Computed values

PBEsol+DMFT predicts that LaMnCoGe2 (space group #119) has a calculated bandgap of 0.00 eV.
PBEsol+D3(BJ) gives CsSrBiBr6 (space group #149) a calculated bandgap of 3.59 eV.
DFT-HSE06 predicts that La2CuPS5 (space group #46) has an E_f of -1.47 eV per atom.
When TiRu (Pm-3m) is measured, the volume is 14.42 Å³/atom (diffraction). vdW-DF2 predicts that B2 TiRu (space group #221) has a cell volume per atom of 15.5 Å³ per atom.
DFT-PBEsol predicts that LiCa2AgBr6 (space group #146) (+4.5% uniaxial strain parallel to [1-100]) (remark: without LO-TO splitting) has an ω_max(Γ) of 239 1/cm.
PET-OMat-S (machine-learned potential) predicts that ordered Ba0.25Ca0.75Al2 (space group #156) (remark: without LO-TO splitting) has an ω_max(Γ) of 303 1/cm.
DFT-PBEsol predicts that Si4Se5SO2 (space group #5) has a mean clamped-ion dielectric constant of 5.389 and a directionally averaged long-wavelength refractive index of 2.321.
PBEsol+SOC predicts that 2H-AuAlO2 (space group P63/mmc) has a calculated minimum direct band gap of 1.520 eV.
DFT-r2SCAN gives MgPb2Se3 (space group #164) an E_f of -0.90 eV per atom.
MS2 predicts that GaAlPSb (space group Pmc21) has a directional harmonic mean hole mass ⟨1/mh*⟩⁻¹ of 0.257 m₀.
Experiment gives unstrained AgAlTe2 (I-42d) a volume of 29.31 Å³/atom (diffraction). DFT-PBEsol gives chalcopyrite silver aluminum telluride (+1.6% (110) biaxial strain) a cell volume per atom of 30.4 Å³ per atom.
SevenNet-l3i5 (machine-learned potential) predicts that A15 Ta3Ge (space group #223) has a lowest zone-center optical phonon frequency (negative if imaginary) of 81.63 1/cm.
DFT-PBEsol gives V7W (space group I4/mmm) an elastic stiffness coefficient c33 of 321.6 GPa, an elastic stiffness coefficient c44 of 34.15 GPa, a νH of 0.394, a longitudinal sound velocity vl (polycrystalline) of 5.715 km s⁻¹, a speed of sound (shear waves, polycrystal) of 2.392 km s⁻¹ and a Debye temperature derived from elastic moduli of 340.1 K.
DFT-PBEsol gives Zr2CoIr3In2 (space group #21) a cell volume per atom of 16.4 Å³ per atom.
DFT (LDA) gives Ti3WCN (space group #44) a density of states N(E) averaged over approximately EF ± 0.2 eV of 0.454 states/eV per atom.
DFT-PBEsol gives K4ZnSb2 (space group #166) (remark: doubtful) a mean clamped-ion dielectric constant of 5.319, a mean κ_lat (T = 300 K) of 0.825 W/(m·K), a 300 K lattice thermal conductivity (LTC) transverse to the c axis of 0.867 W/(m·K), a phonon thermal conductivity along the c-axis at 300 K of 0.741 W/(m·K), a Tr(κL)/3 at 300 K with zero isotopic mass variance of 0.826 W/(m·K) and a directionally averaged long-wavelength refractive index of 2.306.
DFT-HSE06 gives ordered Sn0.875Ge0.125 (space group #8) (remark: doubtful: it includes the strain energy of another functional's geometry) a mixing energy relative to Ge and Sn in the P63/mmc structure of 26.62 meV per atom.
GFN1-xTB (tight binding) gives Al2Ga2NAs3 (space group #8) a cell volume per atom of 19.7 Å³ per atom.
DFT-r2SCAN gives Zr2PdAs3 (space group P-4m2) a density of states N(E) averaged over approximately EF ± 0.2 eV of 0.371 states/eV per atom.
DFT-PBEsol predicts that Ca3SnSe4 (space group #123) (-2.4% (001) biaxial strain) has a strain energy of 14.00 meV per atom and an average in-plane stress (tensile positive) of -3.876 GPa.
DFT-r2SCAN predicts that ordered CsRbAuAs0.5P0.5 (space group #6) has an E_f of -0.59 eV per atom.
DFT-HSE06 predicts that β-zirconium molybdate (-2.4% uniaxial strain parallel to [010]) has a calculated bandgap of 4.37 eV.
MACE-MPA-0 (machine-learned potential) predicts that ordered Ba2ZnSb1.5P0.5 (space group #8) has an E_f of -0.86 eV per atom.
GFN1-xTB (tight binding) predicts that B7NP6 (space group #146) has a calculated bandgap of 2.33 eV.
DFT-PBEsol gives MgScRh (space group #107) a cell volume per atom of 18.1 Å³ per atom.
rVV10 gives Ba2TlVO6 (space group I4/m) (on the lattice of Ba2TlNbO6) a calculated bandgap of 0.53 eV.
DFT-PBEsol predicts that LiRhO2 (space group #160) has an E_f of -1.21 eV per atom.
DFT-HSE06 predicts that HfSH2 (space group #31) (keeping the HfSeH2 lattice) has a lowest zone-center optical phonon frequency (negative if imaginary) of 69.82 1/cm.
SevenNet-l3i5 (machine-learned potential) gives Lu2InSn3O6 (space group #12) (-3% (010) biaxial strain) (remark: without LO-TO splitting) an ω_max(Γ) of 512 1/cm.
DFT-PBEsol gives MoSiB4 (space group Immm) a crystallographic density Dx of 5.381 g/cm3, a ⟨dNN⟩ of 1.924 angstrom, a unit-cell parameter a of 2.937 angstrom, a unit-cell parameter b of 5.305 angstrom, a c lattice constant of 6.625 angstrom and an average Si-site bond length (12 nearest neighbors) of 2.379 angstrom.
DFT-r2SCAN gives YAgS2 (space group #25) a cell volume per atom of 21.1 Å³ per atom.
DFT-PBEsol predicts that Pb2GeSSe2 (space group #107) has a cell volume per atom of 25.7 Å³ per atom.